Al<sub>2</sub>MgBa<sub>2</sub>As<sub>4</sub> (010) in C2/m, No. 12, 8.1 Å film by PBEsol -> specific surface energy 0.87 J m-2
Ta2Se3 in P21/m, (010) surface, 5.0 Å film by HSE06 -> E<sub>vac</sub> − E<sub>CBM</sub> 3.95 eV
SrIr2Si2 in I4/mmm, (100) surface, 16.4 Å film by TASK -> work function 3.84 eV
Hg<sub>3</sub>Au<sub>2</sub>Y<sub>2</sub> in C2/m, No. 12 by r²SCAN -> average distance d<sub>avg</sub> from Hg to the 5 nearest atoms 2.969 Å
CaB2GeO6 in R-3, Bi substituting for Ge, 1 in 4 by GW (G0W0@r²SCAN) -> calculated width of the largest electronic gap close to E<sub>F</sub> 3.422 eV, calculated highest occupied to lowest unoccupied eigenvalue gap 2.010 eV
PbAu<sub>2</sub>Y<sub>2</sub> in P4<sub>2</sub>/mnm, No. 136 by HISS -> density of electronic states g(E) within roughly 0.4 eV on either side of the Fermi level 0.338 states/eV per atom
TiTe in Pnma, No. 62 by r²SCAN -> unit cell dimension a 6.790 Å, b 3.784 Å, lattice parameter c 6.718 Å, crystal density 6.753 g/cm3, ⟨d<sub>NN</sub>⟩ 2.702 Å, minimum nearest-neighbour distance 2.702 Å
AlIn<sub>3</sub>P<sub>2</sub>As<sub>2</sub> in C2, No. 5, Cu<sub>i</sub> (q = 0), 32-atom cell by r²SCAN -> largest displacement magnitude among host-lattice atoms 0.120 Å
AlSc<sub>4</sub>YN<sub>6</sub> in P3m1, No. 156 by PET-MAD-S 1.6 (machine-learned potential) -> bulk modulus K 192 GPa
Ba<sub>5</sub>S<sub>4</sub>Te in I4/m, No. 87 by PBEsol -> formation energy per atom -2.04 eV atom⁻¹
Cu<sub>3</sub>AsSe<sub>4</sub> in P-43m, No. 215 by r²SCAN -> formation energy per atom -0.19 eV atom⁻¹; vs measured: Cu3AsSe4 (I-42m): formation enthalpy -146.3 kJ/mol (powder, 298 K, EMF)
Mn2Fe4Co in R3m, (11-20) surface, 3.6 Å film by r²SCAN -> work function 3.79 eV
Ti<sub>4</sub>HfS<sub>10</sub> in P-3m1, No. 164, V<sub>S</sub> (q = 0) (site 5 of 5), 45-atom cell by r²SCAN+D3(BJ) -> average displacement of first-nearest-neighbor atoms away from the defect site 0.005 Å, largest displacement magnitude among host-lattice atoms 0.058 Å
MnTe<sub>2</sub> (001) in Pa-3, No. 205, 6.3 Å film by PBEsol -> total magnetic moment per atom 1.02 μB per atom
Pd<sub>3</sub>PtMg<sub>2</sub> in Cmmm, No. 65 by optB88-vdW (remark: doubtful: it includes the strain energy of another functional's geometry) -> formation energy per atom -0.52 eV atom⁻¹
Cr<sub>5</sub>V<sub>3</sub> in Im-3m, No. 229, neutral vanadium-on-Cr antisite (next to 2 Cr and 6 V), 32-atom cell by rVV10 -> density of electronic states g(E) within roughly 0.4 eV on either side of the Fermi level 0.838 states/eV per atom
Al<sub>5</sub>Co<sub>4</sub>Ir (100) in Cmmm, No. 65, 8.1 Å film by r²SCAN+rVV10 -> work function 5.02 eV
Zn<sub>2</sub>Rh<sub>2</sub>NbHf<sub>7</sub> in Cm, No. 8, close pair by r²SCAN (remark: doubtful) -> pair binding energy (negative = bound) -0.115 eV
BiSn<sub>3</sub>Cu<sub>4</sub> in Pmm2, No. 25 by PBEsol -> mean atomic volume 19.0 Å³/atom
Cu<sub>8</sub>YMg<sub>3</sub> in Cm, No. 8, V<sub>Cu</sub> (q = 0) (site 4 of 4), 36-atom cell by r²SCAN+SOC -> density of electronic states g(E) within roughly 0.4 eV on either side of the Fermi level 0.441 states/eV per atom
Li<sub>2</sub>RbF<sub>3</sub> in I4/mmm, No. 139, V<sub>Li</sub> (q = 0), 30-atom cell, from the pure elements by SevenNet-0 (machine-learned potential) -> formation enthalpy 4.84 eV
AlGa<sub>4</sub>Sb<sub>5</sub> (100) in I-4, No. 82, 14.5 Å film by PBEsol -> VBM depth below vacuum 4.83 eV
A15 Nb3Sn in Pm-3n by r²SCAN-L -> density of electronic states g(E) within roughly 0.4 eV on either side of the Fermi level 1.162 states/eV per atom
In<sub>2</sub>CuNiPd in P3m1, No. 156, Pd<sub>i</sub> (q = 0), 30-atom cell, from the pure elements by r²SCAN -> formation enthalpy -1.63 eV
2H-YCuO2 in P63/mmc, (11-20) surface, 5.3 Å film by SevenNet-0 (machine-learned potential) -> specific surface energy 0.94 J m-2
Al<sub>3</sub>Ga<sub>4</sub>ZnCa<sub>2</sub> in C222, No. 21, Sn<sub>Ga</sub> (site 2 of 3), 1 in 12 by r²SCAN+SOC -> density of electronic states g(E) within roughly 0.4 eV on either side of the Fermi level 0.206 states/eV per atom
Ni<sub>3</sub>Ru<sub>4</sub> in C2/m, No. 12 by PBEsol -> bulk modulus K 295 GPa
PtTiBa in P4/nmm, No. 129, Ag<sub>Pt</sub>, 1 in 8 by r²SCAN -> unit cell dimension a 4.586 Å, lattice parameter c 7.619 Å, average distance from the impurity site to the 4 nearest atoms 2.740 Å, per-atom volume change ΔV/V<sub>0</sub> 0.841 %
SnGe13C2 in Cm, neutral C vacancy (site 1 of 2), 48-atom cell by PBEsol -> density of electronic states g(E) within roughly 0.4 eV on either side of the Fermi level 0.175 states/eV per atom
CaH<sub>2</sub>ZnSiO<sub>5</sub> in Cc, No. 9, N<sub>O</sub> (site 5 of 5), 1 in 20 by r²SCAN+D3(BJ)-ATM -> net μ<sub>spin</sub> per cell 1 μB, maximum spin magnetic moment on a single atom 0.580 μB
MoW3Sb6 in Cm by r²SCAN -> mean atomic volume 21.4 Å³/atom
Ba2In2O5 in Pmm2, neutral In vacancy (4-fold site), 36-atom cell by r²SCAN (remark: doubtful: the moment doesn't fit the electron count, so bands are partly filled on this k-mesh) -> net μ<sub>spin</sub> per cell 2.333 μB, maximum spin magnetic moment on a single atom 0.714 μB